Calculated properties

compound; symmetry; system; theory; remark; result; expt.
InGa4AlAs6; P3m1; -; PET-OMat-S (machine-learned potential); -; ΔE_f -0.32 eV per atom; -
CrTaO4; Cmmm; -; RPBE; -; atomic volume 11.2 A^3/atom; -
rhombohedral TiNbCSi; #160; -; PET-OMat-S (machine-learned potential); -; atomic volume 13.7 A^3/atom; -
orthorhombic CdZnSnO4; #51; -; DFT-PBE; -; "modulus of rigidity (Hill average) 47.95 GPa; E_VRH 128.1 GPa; VRH Poisson's ratio 0.336; longitudinal wave speed c_L in a polycrystal 5.497 km s⁻¹; transverse sound velocity v_t of the polycrystalline aggregate 2.735 km s⁻¹"; -
monoclinic PtCu3; #12; ε_biax = -2.25% in the (100) plane, all other strains zero; MACE-MPA-0 (machine-learned potential); -; "energy difference ΔE with respect to the unstrained lattice 16.84 meV per atom; mean in-plane stress (negative in compression) -9.867 GPa"; -
Hf3Nb2Cr3N8; Pm; -; DFT-PBEsol; -; "DOS within ~0.4 eV of E_F 0.324 states/eV per atom; spin polarization P close to the Fermi level -10.91 %; largest local magnetic moment (spin contribution) 2.005 μB"; -
cubic barium zirconium oxide; #221; initial structure: R3m; DFT-PBEsol; -; atomic volume 14.7 A^3/atom; volume 14.73 Å³/atom (diffraction)
vacancy-ordered double perovskite Cs2PtCl6; Fm-3m; -; optB88-vdW; -; atomic volume 29.3 A^3/atom; volume 29.41 Å³/atom (diffraction)
trigonal YGaAl2N4; #156; -; DFT-PBE; without LO-TO splitting; ω_max(Γ) 784 1/cm; -
trigonal HfSiC2; #156; -; AM05; -; calculated lowest direct bandgap 1.350 eV; -
monoclinic HfSi2O6; #5; -; DFT-PBE; -; "cell parameter a 9.901 Å; lattice parameter b 5.011 Å; c lattice constant 5.879 Å; theoretical density 3.766 g/cm^3; nearest-neighbor distance averaged over all atoms 1.666 Å; conventional unit cell angle β 91.82 degrees"; -
Sb2S3; R-3m; -; rev-vdW-DF2; -; calculated lowest direct bandgap 0.248 eV; Sb2S3 (Pnma): smallest direct gap 1.72 eV (single crystal, direct, optical absorption)